Computed values

Q: What does r²SCAN give for Cu2ZnSnS2Se2 (space group P1)?
A: The volume is 21.4 Å³ per atom.

In experiments on Zr3GeO8 (I-42m) at ambient pressure, the volume is 10.91 Å³/atom (diffraction).
Task: estimate the rigid-ion Morse (force field) result for Zr3GeO8 (space group I-42m) (at 1.5 GPa).
Answer: volume 11.0 Å³ per atom

Q: What does SevenNet-0 (machine-learned potential) give for MoCo2Pt (space group P4/mmm)?
A: The volume is 12.9 Å³ per atom.

Q: What does PET-OMat-S (machine-learned potential) give for Ru6Ge2Si (space group P-62m)?
A: The volume is 13.8 Å³ per atom.

Task: estimate the HISS result for RhPdBi (space group P4/nmm).
Answer: volume 18.4 Å³ per atom

Q: What does PET-OMat-S (machine-learned potential) give for Cd2Pb2SSe2Te (space group Amm2)?
A: The volume is 33.4 Å³ per atom.

Q: What does HSE06+D3(BJ) give for Ga4Te2SeS (space group R3m)?
A: The volume is 25.3 Å³ per atom.

Q: What does r²SCAN give for ordered Ta0.625Nb0.375 (space group P4/mmm) (biaxially strained by +1.5% in the (001) plane)?
A: The volume is 18.3 Å³ per atom.

Experimentally, C12H12Br4CuN2 (P-1) has a volume of 12.62 Å³/atom (120 K, diffraction).
Q: What does rVV10 give for C12H12Br4CuN2 (space group P-1)?
A: The volume is 12.2 Å³ per atom.

Q: What does r²SCAN give for BaRh3Ni2 (space group P6/mmm)?
A: The volume is 16.7 Å³ per atom.

Q: What does GGA-PBEsol give for CuCoSnSe4 (space group Imma) (+2% biaxial strain in the (001) plane)?
A: The volume is 20.7 Å³ per atom.

Task: estimate the SevenNet-l3i5 (machine-learned potential) result for MgGeTeO6 (space group P312).
Answer: volume 11.3 Å³ per atom

Q: What does r²SCAN+rVV10+SOC give for Pd3In2Sn3 (space group R-3m) (at 10 gigapascals)?
A: The volume is 18.4 Å³ per atom.

Q: What does MACE-MPA-0 (machine-learned potential) give for CoAu7Si2 (space group I4/mmm)?
A: The volume is 17.7 Å³ per atom.

Task: estimate the WC result for In4SiO8 (space group C2/m) (at 8 gigapascals).
Answer: volume 11.9 Å³ per atom

Q: What does r²SCAN give for Ga2AlBP3Sb (space group P3m1) (biaxially strained by +0.75% in the (0001) plane)?
A: The volume is 20.3 Å³ per atom.